Formula	Space group	Functional	Computed VBM–CBM gap [eV]	experiment
NiO	R-3m	PBE+U	3.09	band gap = 4.0 eV (powder, O K-edge x-ray emission and absorption)